Calculated properties

With PBEsol, we obtain for YPt₂Zn₃ (space group Imm2, no. 44) an E_form of -0.70 eV atom⁻¹.

With LDA, we obtain for Rb₂KAu₃Sb₂ (space group R3̄m, no. 166) (at 2 GPa) an atomic volume of 27.6 Å^3/atom.

With r2SCAN-L, we obtain for Hf2PdIn (space group P4/mmm) (on the lattice of Hf2CuIn) a DOS within ~0.2 eV of E_F of 0.796 states/eV per atom and a ⟨v_F⟩ of 3.775 10⁵ m/s.

With HSE06, we obtain for SrAlGaB₂O₇ (space group R3, no. 146) (-3% isotropic strain within the (0001) plane) (remark: without LO-TO splitting) an ω_max(Γ) of 1336 cm^-1.

Calculations on MgVCl₆ (space group R3̄, no. 148) with r2SCAN yield a spin polarisation near the Fermi level of 100 % and a maximum spin magnetic moment on a single atom of 1.142 μB.

With PBEsol, we obtain for ordered Sn₀.₇₅Ge₀.₂₅O₂ (space group Cmmm, no. 65) a lowest zone-center optical phonon frequency (negative if imaginary) of 108.8 cm^-1, a Tr(κ_L)/3 at 300 K of 24.82 W/(m K) and a mean κ_lat of the monoisotopic crystal at T = 300 K of 25.80 W/(m K).

With HSE06, we obtain for CaHSCl (space group P6₃mc, no. 186) (with the lattice vectors of SrHSCl) a calculated band gap E_g of 5.19 eV.

Calculations on Ba₂Bi₂O₂Te₂S (space group C2/m, no. 12) with MS0 (remark: doubtful) yield a hole effective mass (harmonic mean over directions) of 0.391 m_0.

With HSE06, we obtain for MgSnO₃ (magnesium metastannate) (space group R32, no. 155) a calculated band gap E_g of 4.03 eV. In the lab, MgSnO3 (phase not stated) shows an optical gap of 3.38 eV (film, direct allowed, spray-deposited from 1:1 Mg:Sn solution, annealed at 500 C, Tauc plot).

Calculations on HfRhAu₂ (space group P4/mmm, no. 123) with HSE06 yield a bulk modulus K of 189 GPa.

With PBEsol, we obtain for Mg₂SiO₄ (magnesium orthosilicate) (space group P3̄m1, no. 164) (+3.6% strain applied along the [112̄0] axis) (remark: without LO-TO splitting) an ω_max(Γ) of 953 cm^-1. Experimentally, unstrained Mg2SiO4 (Fd-3m) has a highest zone-centre phonon of 834 cm⁻¹ (Raman).

Calculations on ordered Sc₂Se₂.₅S₀.₅ (space group Pm, no. 6) with r2SCAN yield a lowest zone-center optical phonon frequency (negative if imaginary) of 64.48 cm^-1.

With r2SCAN, we obtain for TlNbO₃ (thallium niobate) (space group P4mm, no. 99) an E_form of -2.34 eV atom⁻¹.

Calculations on TiCu4ZnAl2 (space group P4/mmm) with r2SCAN yield an E_form of -0.23 eV atom⁻¹.

With r2SCAN+rVV10, we obtain for Mn2Co3Al (space group Cmmm) (+1.5% biaxial strain in the (100) plane) a DOS within ~0.2 eV of E_F of 0.451 states/eV per atom, a spin polarisation near the Fermi level of 51.03 %, a maximum spin magnetic moment on a single atom of 3.030 μB, an elastic strain energy of 6.903 meV per atom and a mean in-plane stress (negative in compression) of 6.172 GPa.

Calculations on MgAg₂SnS₄ (space group P4̄2m, no. 111) (-1% isotropic strain within the (001) plane) with SOGGA yield an elastic strain energy of 0.707 meV per atom and a mean in-plane stress (negative in compression) of -0.480 GPa.